FePt2Au (R-3m), (11-20) surface plane, 4.1 Å thick film by HSE12s => WF 4.62 eV
TiTe2 (P6_3mc), nanosheet, 4 monolayers by rVV10 (remark: doubtful: the result may have an error that comes from the set-up or the analysis) => WF 5.05 eV [experiment: TiTe2 (1T-CdI2 type, P-3m1): work function = 5.5 eV ((001) face, very-low-energy electron diffraction)]
Ni8Sb (I4/mmm), (001) surface, 3.6 Å film by HSE06 (remark: doubtful: the cells may be in different spin or electronic states, so their differences needn't come from the stated change) => WF 4.43 eV
V2Pt3Pd (Cmmm), (100) surface plane, 7.7 Å thick film by r2SCAN => WF 5.00 eV
TiNb4Mo5 (P4/mmm), (110) surface plane, 9.0 Å thick film by r2SCAN => WF 4.50 eV
Sr3AgIn (Cmcm), (001) surface plane, 5.6 Å thick film by r2SCAN => WF 2.72 eV
Co2Ni3Cu (P-3m1), (0001) surface, 12.1 Å film by PBEsol => WF 5.09 eV
Ni3CuAl2 (P4/mmm), (110) surface plane, 6.1 Å thick film by LDA => WF 5.13 eV
In2GaTe3 (I4/mmm), (100) surface plane, 6.4 Å thick film by r2SCAN => WF 4.82 eV
Sc4FeAl3 (P4/mmm), (110) surface plane, 6.8 Å thick film by PBEsol => WF 3.99 eV
MgScAu2 (P6_3/mmc), (10-10) surface plane, 11.8 Å thick film by PBEsol => WF 4.00 eV
Pt2AuSn4 (R-3m), (10-11) surface plane, 11.3 Å thick film by LDA (remark: doubtful) => WF 4.54 eV
PdPtSb2 (P-3m1), (10-10) surface plane, 7.1 Å thick film by PBEsol => WF 4.66 eV
CaMg3 (P63/mmc), (10-11) surface, 3.9 Å film by MS-PBEl => WF 3.05 eV
YSc2Pd4In (R-3m), (10-10) surface plane, 6.7 Å thick film by r2SCAN+D3(BJ) => WF 3.40 eV
TiCuGeSi (P4/nmm), (100) surface plane, 10.8 Å thick film by PBEsol => WF 4.61 eV
Nb2CoAl3 (P6_3/mmc), (10-10) surface plane, 13.3 Å thick film by WC => WF 3.78 eV
PtPd3Ni4 (I4/mmm), (100) surface plane, 9.4 Å thick film by PBEsol => WF 5.17 eV
MgZrPdAg (F-43m), (110) surface plane, 18.6 Å thick film by PBEsol => WF 3.94 eV
Pt3AuSb8 (R-3), (0001) surface plane, 7.5 Å thick film by r2SCAN => WF 4.75 eV
TaAu, (101) film, about 12 Å thick ({111} on the underlying cubic axes), with Zr for the outermost Ta by GAM => WF 4.06 eV
Y2PtSi (P2_1/m), (001) surface plane, 7.3 Å thick film by HSE06 (remark: doubtful) => WF 2.52 eV
Ca4PtAu (P4/mmm), (101) surface, 4.0 Å film by r2SCAN+D3(BJ) => WF 2.55 eV
Mn2Co4Ga2C, slab cut parallel to the (101) plane, ~8 Å thick, indexed on the ordered crystal's axes by HSE06 (remark: doubtful) => WF 4.52 eV
Nb2W, slab cut parallel to the (001) plane, thickness: approx. 10 Å by HSE06 => WF 3.93 eV
Mg2Pt (I4/mcm), (101) surface plane, 14.7 Å thick film by r2SCAN => WF 3.85 eV
YSc5S6 (C2/m), (010) surface, 5.5 Å film by BEEF-vdW => WF 3.27 eV
Nb3WSe8, W_Nb^× (site 3 of 3) in a sheet, supercell of 36 atoms by TM => WF 5.51 eV
TiNi2Cu (Pmmn), (001) surface plane, 8.7 Å thick film by HSE06 => WF 4.15 eV
Au3InSbBi (P2_1/m), (010) surface plane, 8.2 Å thick film by HSE06 => WF 4.06 eV
Ru3PtNi2 (Pmma), (100) surface plane, 7.4 Å thick film by HSE06 => WF 5.02 eV
Ti4SiBi2 (I4/mcm), (101) surface plane, 11.1 Å thick film by HSE06 => WF 3.76 eV